Task: estimate the r2SCAN+rVV10 result for a triclinic Cu$_2$ZnSiTe$_2$Se$_2$(111) slab (P1) (remark: from the mean of two faces 0.5 eV apart; a learned potential puts a cut that couldn't be used 0.12 J/m² lower).
Answer: semilocal ionisation energy 5.49 eV and semilocal electron affinity 4.27 eV

Task: estimate the r2SCAN+rVV10 result for an orthorhombic CdInAsS(010) slab (Pca2$_1$).
Answer: semilocal ionisation energy 5.49 eV and semilocal electron affinity 4.64 eV

Q: What does r2SCAN+rVV10 give for the (010) surface of CdAlSbTe (Pmm2) (remark: from the mean of two faces 0.5 eV apart)?
A: The semilocal ionisation energy is 4.78 eV and the semilocal electron affinity is 4.05 eV.

Q: What does r2SCAN+rVV10 give for an orthorhombic Cs$_2$Zn$_3$SnP$_4$(120) slab (Ibam) (against: CdTe)?
A: The semilocal ionisation energy is 4.09 eV and the semilocal electron affinity is 3.62 eV.

Task: estimate the r2SCAN+rVV10 result for a rhombohedral Ba$_6$SrZr(BO$_3$)$_6$(10$\bar{1}$1) slab (R$\bar{3}$) (remark: from the mean of two faces 2.0 eV apart).
Answer: semilocal ionisation energy 5.19 eV and semilocal electron affinity 0.49 eV

Task: estimate the r2SCAN+U result for a trigonal NiAsO$_3$(0001) slab (P$\bar{3}$1m) (against: GaAs).
Answer: semilocal ionisation energy 6.04 eV and semilocal electron affinity 3.64 eV

Task: estimate the r²SCAN result for the (0001) surface of Sr3(AsO4)2 (R-3m) (atoms: as cut).
Answer: semilocal ionisation energy 3.85 eV and semilocal electron affinity -1.20 eV

Task: estimate the r2SCAN+rVV10 result for the (0001) surface of Bi2Mg2Te5 (P-3m1) (against: Si).
Answer: semilocal ionisation energy 4.80 eV and semilocal electron affinity 4.06 eV

Task: estimate the r2SCAN+rVV10 result for the (312) surface of CdAl4Sb4S (I-4).
Answer: semilocal ionisation energy 5.11 eV and semilocal electron affinity 3.58 eV

Task: estimate the r2SCAN+rVV10 result for the (11-20) surface of Bi2SeS2 (R-3m).
Answer: semilocal ionisation energy 5.28 eV and semilocal electron affinity 4.22 eV

Q: What does r2SCAN+rVV10 give for a monoclinic SrGe$_7$N$_{10}$(010) slab (Pc) (atoms: as cut)?
A: The semilocal ionisation energy is 4.56 eV and the semilocal electron affinity is 1.75 eV.

Q: What does r2SCAN+rVV10 give for a wurtzite-derived BeSiN$_2$(010) slab (atoms: as cut)?
A: The semilocal ionisation energy is 6.49 eV and the semilocal electron affinity is 0.74 eV.

Q: What does r2SCAN+rVV10 give for the (010) surface of diaspore (AlO(OH)) (remark: about 0.6 eV less on a face of like energy)?
A: The semilocal ionisation energy is 6.92 eV and the semilocal electron affinity is 0.30 eV.

Task: estimate the r2SCAN+rVV10 result for the (100) surface of GaAlN2 (Pna21).
Answer: semilocal ionisation energy 6.21 eV and semilocal electron affinity 2.62 eV

Q: What does r2SCAN+rVV10 give for a hexagonal GaN(10$\bar{1}$0) slab (atoms: as cut)?
A: The semilocal ionisation energy is 5.86 eV and the semilocal electron affinity is 3.50 eV.
Measurements on the (10-10) surface of GaN (P63mc) find an electron affinity of 4.06 eV ((10-10) face, scanning tunnelling spectroscopy in vacuum). Measurements on GaN (P63mc) find an ionisation energy of 7.5 eV (p-type; sum of electron affinity and band gap).

Task: estimate the r2SCAN+rVV10 result for a rhombohedral BiSbTe$_2$S(0001) slab (R3m) (remark: from the mean of two unlike faces).
Answer: semilocal ionisation energy 4.99 eV and semilocal electron affinity 4.53 eV

Task: estimate the r²SCAN result for the (01-18) surface of BaZr(BO3)2 (R-3c).
Answer: semilocal ionisation energy 6.49 eV and semilocal electron affinity 1.63 eV

Task: estimate the r2SCAN+rVV10 result for the (001) surface of Sr3Ga2O6 (P21).
Answer: semilocal ionisation energy 4.95 eV and semilocal electron affinity 1.32 eV

Task: estimate the r²SCAN result for a monoclinic BiScO$_4$(100) slab (P2/c) (atoms: as cut).
Answer: semilocal ionisation energy 5.46 eV and semilocal electron affinity 3.90 eV

Task: estimate the r2SCAN+rVV10 result for a rhombohedral GdBN$_2$(10$\bar{1}$1) slab (R$\bar{3}$c) (against: InP).
Answer: semilocal ionisation energy 5.35 eV and semilocal electron affinity 2.77 eV

Task: estimate the r2SCAN+rVV10 result for a triclinic InGa$_2$AlO$_6$(010) slab (P$\bar{1}$).
Answer: semilocal ionisation energy 6.79 eV and semilocal electron affinity 3.74 eV

Q: What does r2SCAN+rVV10 give for a monoclinic Mg$_2$CdS$_3$(010) slab (Cc) (atoms: as cut, against: GaAs)?
A: The semilocal ionisation energy is 5.66 eV and the semilocal electron affinity is 2.58 eV.

Q: What does r2SCAN+rVV10 give for a La$_2$Sn$_2$O$_7$ pyrochlore(100) slab?
A: The semilocal ionisation energy is 4.77 eV and the semilocal electron affinity is 1.21 eV.